Ruddlesden–Popper O7Sr3V2
functional: PBEsol
a: 3.795 Å
cell parameter along the c axis: 20.19 Å
density: 5.444 g/cc
average nearest-neighbor distance: 2.073 Å
shortest V–neighbor distance in the first coordination shell: 1.898 Å
longest V–neighbour distance in the first coordination sphere: 1.974 Å
measured: a = 3.839, c = 20.262 Å (single crystal, single-crystal diffraction)

quartz (silica) (space group #154), +1% uniaxial strain along [0001]
functional: HSE06@PBE
calculated band gap: 7.65 eV
measured: unstrained SiO2 (quartz, P3121): band gap 9.0 eV (approximate)

S3Se2Sn6Te (space group #10)
functional: PBEsol
ΔHf: -0.39 eV per atom

Al3As2P (space group #20)
functional: PET-OMat-S (machine-learned potential)
shear modulus (VRH average): 41.60 GPa
Hill Young's modulus EH: 104.6 GPa
ω_max(Γ) of the simulation cell: 416.8 cm-1
total-energy difference E − E(ordered I-4m2): -2.652 meV atom⁻¹

AgCdCu (space group #74), -1.5% uniaxial strain along [001]
functional: PBEsol
longest Ag–neighbour distance in the first coordination sphere: 3.048 Å
average lateral strain: 0.683 %

Al2Pt (space group #140)
functional: r2SCAN
ΔHf: -0.72 eV per atom
measured: Al2Pt (Fm-3m): formation enthalpy -252 kJ/mol, or -0.8706 eV/atom (quoted from the de Boer and Pretorius compilations)

Pb2SnTiO6 (space group P4/mmm)
functional: PBE
remark: doubtful
effective mass of electrons: 0.75 m₀

Co3Cu (space group #47)
functional: PBEsol
calculated band gap: 0.00 eV

CaF2 (space group Fm-3m)
functional: PBEsol
remark: without LO-TO splitting
maximum zone-center phonon frequency (no LO-TO splitting): 319 cm-1
measured: highest zone-centre phonon 320 cm⁻¹ (fluorite, Raman spectroscopy)

Cr5Te8 (space group #164), +1% biaxial strain in the (0001) plane
functional: PET-OMat-S (machine-learned potential)
energy relative to the unstrained structure: 1.144 meV atom⁻¹
avg. in-plane stress (+ = tension): 0.711 GPa

Y3Ag2AuMg3 (space group Amm2)
functional: WC
density of states N(E) averaged over approximately EF ± 0.2 eV: 0.961 states/eV per atom

zinc oxide (space group #216)
functional: SevenNet-0+D3(BJ) (machine-learned potential)
shear modulus (VRH average): 34.21 GPa
Hill Young's modulus EH: 94.66 GPa
elastic modulus C11: 155.4 GPa
elastic modulus C12: 125.6 GPa
elastic modulus C44: 59.12 GPa
measured: ZnO (P63mc): shear modulus 45.6 GPa (ceramic, pore-free), Young's modulus 123 GPa (298 K, isotropic average from single-crystal elastic constants)

CoGe3Pd2Ti3 (space group #38)
functional: r2SCAN
density of states N(E) averaged over approximately EF ± 0.2 eV: 0.699 states/eV per atom

ZnAl2Se4 (space group Ama2)
functional: PBE
total-energy difference E − E(ordered I-4): 19.34 meV atom⁻¹

ordered Sn0.5Ge0.5 (space group #160), +0.5% biaxial strain in the (0001) plane
functional: PET-MAD-S 1.6 (machine-learned potential)
volume: 29.4 Å^3/atom

CuAu-ordered GaSb0.5As0.5
functional: PBE
ΔHf: -0.23 eV per atom

Fe2CoNi (space group P4mm), +1.5% uniaxial strain along [110]
functional: PET-OMat-S (machine-learned potential)
energy relative to the unstrained structure: 1.864 meV atom⁻¹
uniaxial normal stress (compression negative): 3.536 GPa

ordered Mg0.25Cd0.375Hg0.375Se (space group #16)
functional: vdW-DF-cx
hole effective mass (harmonic mean over directions): 0.159 m₀

wurtzite silicon carbide, started as wurtzite
functional: rev-vdW-DF2
shear modulus (VRH average): 185.9 GPa
Hill Young's modulus EH: 433.1 GPa
energy relative to the P-6m2 phase: -526.1 meV atom⁻¹
ν_VRH: 0.165
calculated Vickers hardness (empirical relation): 28.07 GPa
measured: SiC (6H, P63mc): Poisson's ratio 0.17; SiC (alpha, P63mc): shear modulus 178 GPa (ceramic, 298 K, sintered, >98 wt% SiC, bulk density 3.14-3.18 g/cm3); SiC (hexagonal, P63mc): Young's modulus 400 GPa (single crystal, whisker); SiC (phase not stated): hardness 2500 kgf/mm², or 24.52 GPa

ordered Cd0.5Zn0.5S (space group #156)
functional: PBE+D3
volume: 22.5 Å^3/atom

ordered In0.25Ga0.75P0.5As0.5 (space group #25), +0.5% biaxial strain in the (001) plane
functional: MACE-MPA-0 (machine-learned potential)
energy relative to the unstrained structure: 0.344 meV atom⁻¹
avg. in-plane stress (+ = tension): 0.460 GPa

TiMoS2Se2 (space group P-6m2)
functional: GFN1-xTB (tight binding)
calculated band gap: 0.00 eV

cadmium bromide, 2D slab
functional: PET-MAD-S 1.6 (machine-learned potential)
average in-plane Young's modulus of the sheet: 26.02 N/m

L10 MnPd (space group #123), +1.8% shear strain between [100] and [001]
functional: PBE
average nearest-neighbor distance: 2.700 Å
shortest Mn–neighbor distance in the first coordination shell: 2.700 Å
longest Mn–neighbour distance in the first coordination sphere: 2.842 Å